Crystal & Symmetry & System & observed & Functional & Remark & Result \\
\hline
cubic calcium metasilicate perovskite & Pm-3m & - & - & SCAN & - & mean electron effective mass 0.38 m_e \\
ordered Ba$_{0.5}$Sr$_{0.5}$MgCoGa$_{2}$ & P4/mmm & (1+1) SL & - & SOGGA & - & density of states within about 0.4 eV of the Fermi level 0.556 states/eV per atom \\
Mo3WTe2S2Se4 & Pm & 4 + 4 superlattice & - & r2SCAN+D3(BJ) & - & formation energy -0.7 eV/atom \\
Cr$_{2}$As & Fm-3m & - & - & DFT (LDA) & not the ground state & theoretical band gap 0.0 eV \\
Hf$_{2}$ZrN & Cmmm & - & - & DFT (LDA) & - & formation energy -1.1 eV/atom \\
rock-salt lead(II) selenide & Fm-3m & - & volume = 28.45 Å³/atom (120 K, diffraction) & DFT (PBEsol) & - & volume 28 Å³/atom \\
Cd$_{2}$C$_{3}$ & C2/m & - & - & DFT (PBEsol) & - & onset of strong absorption (10 per μm) 2.436 eV; reflectance at 589 nm 27.75 %; refractive index at 589 nm 3.202; extinction coefficient at 589 nm 0.266; refractive index at 193 nm 2.033; extinction coefficient at 193 nm 1.211 \\
LaVN$_{2}$ & P4/mmm & - & - & PET-OMat-S (machine-learned potential) & - & bulk modulus 173 GPa \\
HfV$_{2}$MoN$_{2}$ & Imm2 & - & - & PET-OMAD-S (machine-learned potential) & doubtful: it relaxed to a cell whose proportions differ from the given one's by over 8% & elastic Debye temperature 484.2 K \\
Ta3W3Au2 & R-3 & 2 + 2 superlattice & - & EAM (force field) & - & bulk modulus 246 GPa \\
Ca$_{2}$PN$_{3}$ & Cmc2$_{1}$ & - & - & RS-DDH & - & theoretical band gap 4.0 eV \\
barium hydride iodide (BaHI) & P4/nmm & - & - & DFT (PBEsol) & - & mean electron effective mass 0.46 m_e \\